Calculated properties

Compound & Symmetry & Case & measured & Functional & Remark & Result \\
\hline
monoclinic MgHfO3 & C2/m & - & - & MACE-MPA-0 (machine-learned potential) & - & bulk modulus 127 GPa \\
IrPtSi2 & P21/m & (010) surface, 5.3 Å film & - & DFT-PBEsol & - & density of states within about 0.2 eV of the Fermi level 0.431 states/eV per atom \\
Y2C2IBr & Cm & - & - & PBE+D3(BJ) & - & density of states within about 0.2 eV of the Fermi level 0.286 states/eV per atom \\
orthorhombic FeAlF5 & Immm & (100) slab, 3.6 Å thick & - & DFT-PBE & - & ionization potential 5.35 eV \\
GeSb2Se4 & R3m & - & - & rev-vdW-DF2 & - & theoretical widest gap near the Fermi level 0.242 eV; theoretical gap between filled and empty levels 0.242 eV \\
hexagonal MgTe & P6_422 & (10-10) slab, 14.2 Å thick & - & DFT-PBE & - & ionization potential 5.69 eV \\
ZrTi2C & P63/mmc & - & - & PET-OMAD-S (machine-learned potential) & - & volume 15.2 Å³/atom \\
orthorhombic Ni2CuSn & Ama2 & - & - & DFT-PBEsol & - & lattice constant a 4.237 Å; lattice constant b 9.222 Å; lattice constant c 5.252 Å; density 9.699 g/cm³; mean distance to the nearest neighbour 2.531 Å; shortest distance between two atoms 2.502 Å \\
alpha-Ge & - & - & volume 22.64 Å³/atom (298 K, diffraction) & DFT-PBEsol & - & volume 23.2 Å³/atom \\
hcp Tc & P63/mmc & (0001) surface, 13.2 Å film & Tc (P63/mmc): work function 4.88 eV (polycrystal) & DFT-PBEsol & - & work function 4.81 eV \\
tetragonal SrPd2Ge2 & I4/mmm & - & - & WC & doubtful: it includes the strain energy of another functional's geometry & formation energy -0.76 eV/atom \\
ilmenite-type MgSnO3 & R-3 & (0001) surface, 18.8 Å film & - & revPBE+D3(BJ) & - & electron affinity 3.34 eV \\